DFT results

We ran GGA-PBEsol on millerite (NiS) and found that its volume is 13.2 Å3/atom. Experiment gives NiS (R3m) a volume of 14.02 Å³/atom (diffraction).

When Ti3MoCN in Imm2 is calculated with CHGNet 0.3.0 (machine-learned potential), the volume is 12.7 Å3/atom.

We ran PET-OMat-S (machine-learned potential) on YSc$_{2}$N$_{3}$ in C2/m ([010] axis strained uniaxially by -1.5%) and found that its volume is 12.5 Å3/atom.

When Pt$_{5}$NiGe$_{3}$Si in Amm2 ([100] axis strained uniaxially by -1%) is calculated with GGA-PBEsol, the length of lattice vector a is 7.291 angstrom, the lattice parameter b is 3.480 angstrom, the cell parameter along the c axis is 11.99 angstrom, the ρ is 13.97 g/cc, the average nearest-neighbour interatomic distance is 2.461 angstrom and the shortest Ge–neighbor distance in the first coordination shell is 2.460 angstrom.

When Fe$_{2}$Co in R32 (biaxially strained by -2.25% in the (0001) plane, cell otherwise fixed) is calculated with GGA-PBEsol, the DOS near E$_{F}$ (about ±0.2 eV) is 1.333 states/eV per atom and the mean biaxial stress (tension positive) is -19.68 GPa.

We ran r²SCAN on BaLiAgGeSe$_{4}$ in I$\bar{4}$ ([001] axis strained uniaxially by +3%) and found that its calculated minimum direct band gap is 1.258 eV.

When NbW$_{2}$Mo$_{3}$ in C2/m is calculated with PET-MAD-S 1.6 (machine-learned potential), the lowest ω$_{opt}$(Γ) (< 0 if imaginary) is 137.3 cm^-1.

We ran r²SCAN on MgHfO$_{3}$ in Cm and found that its effective mass of electrons is 1.65 m_e.